Computed values

Within HSE06@PBE, MgCdSSe [R3m] (+2.4% uniaxial strain along [0001]) is found to have a calculated bandgap of 2.54 eV.

Within r2SCAN meta-GGA, VCl2 [C2/m] (+4.5% shear strain between [010] and [001]) is found to have a net spin moment of 0.00 μB/atom.

Ni3AgCu2Sn2 [Pmm2] (+1.2% biaxial strain in the (001) plane) was studied in DFT (PBE), where its DOS within ~0.2 eV of E_F equals 0.585 states/eV per atom, its total energy per atom referenced to zero strain equals 2.001 meV per atom and its mean in-plane stress (negative in compression) equals 1.814 GPa.

gamma''-NbNi3 [I4/mmm] was studied in DFT-LDA, where its DOS within ~0.2 eV of E_F equals 0.404 states/eV per atom and its average electron speed at the Fermi level equals 4.146 10⁵ m/s.

Within PET-OMat-S (machine-learned potential), CoAgCu2 [R-3m] is found to have a wavenumber of the lowest-lying optical phonon at the Brillouin zone centre (negative if imaginary) of 59.36 cm^-1.

Pt2Mo-type VNi2 (-1% uniaxial strain along [100]) was studied in PET-OMAD-S (machine-learned potential), where its volume per atom equals 10.9 Å^3/atom. As measured, unstrained VNi2 (Immm) has a volume of 11.57 Å³/atom (diffraction).

Within DFT-LDA, Al3BSb2As2 [Pmm2] (remark: doubtful: it includes the strain energy of another functional's geometry) is found to have an E_f of -0.01 eV atom⁻¹.

Al5BN6 [P3m1] was studied in DFT (PBE), where its directional harmonic mean hole mass ⟨1/m_h*⟩⁻¹ equals 0.826 mₑ.

Ba3MgSn4O12 [Pmm2] was studied in DFT (PBEsol), where its E_f equals -2.18 eV atom⁻¹.

Within r2SCAN meta-GGA, Sn3Si2GeS12 [P2] (at 2.5 GPa) (remark: without LO-TO splitting) is found to have a top zone-centre optical mode of 546 cm^-1.

ordered Ga0.5Al0.5P [P3m1] (at 2 GPa) was studied in DFT (PBEsol), where its static k value equals 11.4.

AlB5N6 [P-6m2] (at 1 GPa) was studied in HSE06@PBE, where its calculated lowest direct band-gap energy E_dir equals 5.205 eV.